Simulation summary

r²SCAN predicts that hexagonal CuRb5Se3 (space group #189) (+1% (11-20) biaxial strain) has an atomic volume of 40.5 Å³ per atom.

GGA-PBE predicts that tetragonal TaHf2C3 (space group #139) (remark: without LO-TO splitting) has an ω_max(Γ) of 644 1/cm.

PET-OMat-S (machine-learned potential) gives monoclinic Ti5CN4 (space group #12) a G_VRH of 169.4 GPa, an E_Hill of 419.3 GPa, a ν (Hill average) of 0.238, an aggregate compressional wave velocity V_P of 9.691 km s⁻¹, a S-wave velocity of the polycrystalline material of 5.684 km s⁻¹ and a Debye temperature from elastic constants of 878.6 K. In experiments on Ti5CN4 (alloy, Fm-3m), the Young's modulus is 451 GPa (298 K, sound velocity) and the Poisson's ratio is 0.212 (298 K, sound velocity).

PBEsol+SOC gives hexagonal Mg4As2Te (space group #187) (with the lattice vectors of Mg4As2Se) a calculated energy gap of 0.76 eV.

GW (G₀W₀@PBE) gives trigonal silver aluminium sulfide (space group #156) (+1% uniaxial strain parallel to [1-100]) a calculated direct gap E_g,dir of 2.935 eV. As measured, unstrained AgAlS2 (I-42d) has a band gap of 3.13 eV (single crystal, room-temperature gap).

WC predicts that tetragonal Cu3PdAs2 (space group #115) has an atomic volume of 14.5 Å³ per atom.

PET-OMat-S (machine-learned potential) gives tetragonal AlCu3 (space group #123) (remark: without LO-TO splitting) an ω_max(Γ) of 280 1/cm.

GGA-PBE predicts that orthorhombic Ni3CoSi8 (space group #65) (+4.5% uniaxial strain parallel to [010]) has a density of states N(E) averaged over approximately E_F ± 0.4 eV of 0.214 states/eV per atom.

GGA-PBEsol predicts that cubic dipotassium sodium hexafluoroaluminate (space group #225) (-1.5% (111) biaxial strain) has an atomic volume of 13.1 Å³ per atom. Experiment gives unstrained K2NaAlF6 (Fm-3m) a volume of 13.36 Å³/atom (diffraction).

PBE0@PBE gives GeSi2O6 (space group C2) (-1% uniaxial strain along [100]) a calculated energy gap of 7.10 eV.

SevenNet-l3i5+D3(BJ) (machine-learned potential) predicts that tetragonal SnCdO2 (space group #99) (2 GPa) has an atomic volume of 15.1 Å³ per atom.

MS2 gives β-quartz germania (remark: doubtful) a hole conductivity effective mass (directional harmonic mean) of 3.706 m_e.